DFT results

| Compound | Space group | Case | Functional | Volume [Å³/atom] | experimental value |
|---|---|---|---|---|---|
| monoclinic In2SbGaAlAs5 | Cm | - | MACE-MPA-0 (machine-learned potential) | 28.0 | - |
| tetragonal BaClBr | P4/nmm | - | PET-MAD-S 1.6 (machine-learned potential) | 35.6 | - |
| triclinic silver gallium telluride | P1 | - | r2SCAN | 32.1 | AgGaTe2 (I-42d): volume 29.51 Å³/atom (diffraction) |
| tetragonal WVNb | P4/nmm | - | PBEsol | 15.3 | - |
| monoclinic Mg2BN2Br | C2/c | P = 2 GPa | LAK | 15.2 | - |
| orthorhombic Pd3Ta | Fmmm | - | r2SCAN | 15.2 | Pd3Ta (I4/mmm): volume 15.01 Å³/atom (diffraction) |
| RbCs2TeH | P4/mmm | - | HSE06 | 39.9 | - |
| trigonal Ga5InP3Sb3 | P3m1 | P = 3 GPa | r2SCAN+D3(BJ) | 23.9 | - |
| hexagonal BiInNi | P6_3mc | - | MS-B86bl | 22.1 | - |
| monoclinic magnesium metaborate | C2/c | - | r2SCAN | 7.8 | - |
| Mo2N | R-3m | at 8 GPa | LDA | 11.3 | Mo2N (I41/amd) at ambient pressure: volume 11.76 Å³/atom (diffraction) |
| Cu2HfP2 | P-3m1 | at 4 GPa | optB88-vdW | 15.1 | - |
| orthorhombic Hg3K3Rb3Te2Se | Imm2 | P = 2 GPa | r2SCAN | 33.0 | - |
| orthorhombic AgPdSc | Fmm2 | - | PBEsol | 17.2 | - |
| LaYInAl | Imm2 | - | PBEsol | 26.1 | - |
| tetragonal HfScS | P4/nmm | - | SevenNet-0 (machine-learned potential) | 19.3 | - |
| ZnLa2SiO6 | R-3 | - | MACE-MPA-0 (machine-learned potential) | 11.6 | - |
| AgSrAs | P4/nmm | - | SOGGA | 23.4 | AgSrAs (P63/mmc): volume 24.55 Å³/atom (diffraction) |
| hexagonal SnHf4PN2 | P-6m2 | - | r2SCAN+SOC | 15.6 | - |
| monoclinic AgCu5 | P2/m | - | PBEsol | 12.2 | - |
| tetragonal CuTaGe2 | P4/nmm | - | PBEsol | 14.8 | - |
| orthorhombic NbCuAuAgTe4 | P222 | - | HISS | 30.6 | - |
| tetragonal ZnPt2ScSr | I-4m2 | - | SevenNet-0 (machine-learned potential) | 21.6 | - |
| tetragonal MgBaPF | P4/nmm | - | PBEsol | 21.5 | - |